Calculated properties

| crystal | space group | case | measured | functional | remark | ω_max(Γ) [cm⁻¹] |
|---|---|---|---|---|---|---|
| NZr4 | Pm-3m | - | - | PET-OMat-S (machine-learned potential) | without LO-TO splitting | 446 |
| moissanite-6H (silicon carbide) | - | (11-20) in-plane biaxial strain of +3% | unstrained SiC (3-layer polytype, F-43m): highest zone-centre phonon = 795 cm⁻¹ (Raman) | r2SCAN+D3(BJ) | without LO-TO splitting | 899 |